DyNiSn (Pnma): theory against experiment

Volume
- calculated, GGA-PBE: 20.33 Å³/atom
- calculated, r2SCAN meta-GGA: 20.06 Å³/atom
- lab: 20.26 Å³/atom (diffraction)